Simulation summary

| crystal | symmetry | system | functional | remark | result | lab value |
|---|---|---|---|---|---|---|
| Rh4As4SeS3 | No. 146 | - | r2SCAN+rVV10 | doubtful: it includes the strain energy of another functional's geometry | formation enthalpy -0.75 eV/atom | - |
| Ti2TaMo2 | R-3m | - | MACE-MPA-0 (machine-learned potential) | - | lowest optical-branch frequency at the BZ center (negative for an imaginary mode) 134.0 1/cm | - |
| InAlWO6 | No. 163 | +3% biaxial strain in the (0001) plane | r²SCAN | - | perpendicular strain ε_⊥ along the (0001) normal -2.808 % | - |
| MgYAu2Zn2 | No. 164 | - | PBEsol | - | density of states within about 0.2 eV of the Fermi energy 0.452 states/eV per atom; Voigt–Reuss–Hill shear modulus 34.99 GPa; Hill-averaged Young's modulus 93.37 GPa; elastic tensor component C11 177.9 GPa; elastic tensor component C12 95.45 GPa; elastic tensor component C13 56.92 GPa | - |
| Y2ZnIn | No. 123 | +2.4% uniaxial strain along [001], other dimensions held | r²SCAN | - | mean NN distance 3.157 Å; shortest Y–neighbor distance in the first coordination shell 3.116 Å; maximum distance from Y to its first-shell neighbors 4.071 Å | - |
| ZnGaAlS3O | No. 1 | - | PBEsol | - | formation enthalpy -1.16 eV/atom | - |
| HfNi2Si2 | No. 139 | at 20 GPa | r²SCAN | - | ΔV/V -8.400 % | - |
| Mg2ScTaO6 | No. 146 | -0.75% biaxial strain in the (0001) plane | HSEsol | - | calculated smallest valence-to-conduction band gap at the same k-point 6.140 eV | - |
| Ca2Mg3Pd2 | No. 12 | - | r2SCAN+rVV10 | - | formation enthalpy -0.50 eV/atom | - |
| AgIn2Ga | Cm | on the lattice of AgIn2Sn | PBEsol | - | density of states within about 0.2 eV of the Fermi energy 0.414 states/eV per atom; Fermi velocity averaged over the Fermi surface 9.527 10⁵ m/s; direction-averaged Drude plasma frequency 8.053 eV; product of resistivity and electron mean free path, averaged over directions 9.388 10⁻¹⁶ Ω m² | - |
| Mg2GeSiP4 | I-4 | - | DD-r2SCANH | - | calculated smallest valence-to-conduction band gap at the same k-point 2.311 eV | - |
| cubic InN | - | +1.2% biaxial strain in the (001) plane | GFN1-xTB (tight binding) | - | cell volume per atom 17.6 Å³ per atom | unstrained InN (P63mc): volume = 15.39 Å³/atom (diffraction) |